Computed values

At the PBEsol level, Al1 Bi1 O3 (space group P4mm, No. 99) shows a volume of 11.7 Å³ per atom.
According to PBE, zinc-blende ZnTe has a volume of 29.5 Å³ per atom. Experimentally, it has a volume of 28.22 Å³/atom (diffraction).
According to PBE, ditantalum pentoxide (space group I4/mmm, No. 139) has a volume of 19.1 Å³ per atom. Experimentally, Ta2O5 (Pmmm) has a volume of 12.73 Å³/atom (diffraction).
According to r2SCAN, zinc aluminum sulfide (space group I-4, No. 82) has a volume of 20.8 Å³ per atom. Experimentally, ZnAl2S4 (Fd-3m) has a volume of 17.88 Å³/atom (diffraction).
According to r2SCAN, Bi1 Cu1 S1 Sb1 (space group P4/nmm, No. 129) (at p = 3 GPa) has a volume of 22.0 Å³ per atom.
According to SevenNet-0+D3(BJ) (machine-learned potential), N4 O1 S1 Zr4 (space group Cm, No. 8) has a volume of 16.1 Å³ per atom.
According to SevenNet-0 (machine-learned potential), Co1 Mo1 W2 (space group Fm-3m, No. 225) (-0.8% axial strain in the [111] direction) has a volume of 14.8 Å³ per atom.
According to GFN1-xTB (tight binding), Ge2 Si3 Sn1 (space group P3m1, No. 156) (biaxially strained by +2.4% in the (10-10) plane) has a volume of 24.8 Å³ per atom.
At the PBEsol level, scandium monogermanide (space group Cmcm, No. 63) (biaxially strained by -0.5% in the (100) plane) shows a volume of 18.5 Å³ per atom.
According to PET-OMAD-S (machine-learned potential), Bi1 Cl6 K2 Tl1 (space group Fm-3m, No. 225) has a volume of 35.6 Å³ per atom.
According to PBEsol, O6 Sn1 Sr2 Ti1 (space group P4/mmm, No. 123) (at p = 8 GPa) has a volume of 12.1 Å³ per atom.
At the LDA level, Mg1 O2 Zn1 (space group R3m, No. 160) (biaxially strained by -1.2% in the (0001) plane) shows a volume of 11.4 Å³ per atom.